Simulation summary

DFT-r2SCAN predicts that the Sr-Ag-Bi compound SrAgBi (#186) has a shear modulus of 24 GPa and a Young's modulus of 60 GPa.
DFT-r2SCAN gives Eu₂C₆SF (#156) a largest atomic moment of 6.75 μB, a magnetisation of 1.18 T, a size of the spin polarisation at Fermi level of 44 % and a lead of parallel spins over the best other order of 3 meV per magnetic atom.
HSE06+D3 gives lanthanum bismuth sulfide (LaBiS₃) (#62) a calculated band gap of 2.14 eV.
DFT-r2SCAN gives Ni₄TeSe₃S₄ (#146) a density of 5.76 g/cm³, an energy above competing phases of 52 meV/atom and a cohesive energy of 3.68 eV/atom.
DFT-r2SCAN predicts that CuHgPS4 (I-4) has a density of 4.56 g/cm³, an energy above competing phases of -6 meV/atom and a cohesive energy of 3.11 eV/atom.
DFT-r2SCAN predicts that lithium vanadium oxide (LiV₃O₆) (#5) has a magnetic moment of 0.40 μB per atom.
DFT-HSE06 predicts that LuAsOBr (#164) has a calculated band gap of 2.14 eV.
r2SCAN+U gives strontium calcium manganese oxide (SrCaMn₂O₆) (#149) a largest atomic moment of 2.58 μB, a magnetisation of 0.00 T and a lead of parallel spins over the best other order of -88 meV per magnetic atom.
DFT-r2SCAN predicts that the Co-Ir-Al compound Co₂Ir₇Al₁₀ (#166) has a volume of 13.4 Å³ per atom.
r2SCAN+U gives iron palladium fluoride (Fe₄PdF₁₅) (#5) a calculated band gap of 0.70 eV.
DFT-PBE predicts that K2Sn2O3 (I213) has a volume of 22.1 Å³ per atom. As measured, K2Sn2O3 (R-3m) has a volume of 21.28 Å³/atom (diffraction).
r2SCAN+rVV10 predicts that Fe3PtN (Pm-3m) has a volume of 11.3 Å³ per atom.
DFT-r2SCAN gives Ti4VO5 (C2/m) (no spin) a bulk modulus of 210 GPa.
r2SCAN+rVV10 gives the Ti-Ni-Be compound Ti₄NiBe (#123) a volume of 14.3 Å³ per atom.
DFT-r2SCAN gives tin niobium selenide (SnNb₃Se₃) (#176) a magnetic moment of 0.00 μB per atom.
DFT-r2SCAN gives the Gd-Ni-Ir compound GdNi₂Ir₃ (#191) a volume of 15.7 Å³ per atom.
r2SCAN+rVV10 gives RbZn₂(BO₃)Cl₂ (#155) a shear modulus of 13 GPa and a Young's modulus of 35 GPa.
DFT-r2SCAN predicts that manganese(II) oxide (#31) has a volume of 13.4 Å³ per atom. Experimentally, MnO (Fm-3m) has a volume of 10.96 Å³/atom (diffraction).
r2SCAN+U predicts that sodium titanium chloride (NaTiCl₅) (#1) (NSP calculation) has a formation energy of -1.80 eV per atom.
DFT-r2SCAN predicts that titanium molybdenum boride (TiMoB) (#63) has a density of 7.04 g/cm³, an energy above competing phases of 3 meV/atom, a cohesive energy of 6.13 eV/atom and a states at Fermi level of 0.47 per eV per atom.
DFT-r2SCAN predicts that TaCo2PH (Cmcm) has a formation energy of -0.36 eV per atom.
DFT-r2SCAN predicts that LaIrTe (F-43m) (remark: the crystal is unstable) has an energy to give off solid Te of -2.55 eV per atom.
DFT-r2SCAN predicts that titanium tungsten carbide (TiWC₂) (#166) has a volume of 10.2 Å³ per atom.
r2SCAN+U predicts that Rb₂VO(P₂O₇) (#62) (remark: the magnetic order is undecided) has a magnetic moment of 0.08 μB per atom.